Benchmark for orthorhombic CuNb2O6

Volume: calculated: r2SCAN meta-GGA 11.3 Å³/atom; r2SCAN+U 11.32 Å³/atom | expt.: 11.26 Å³/atom (diffraction)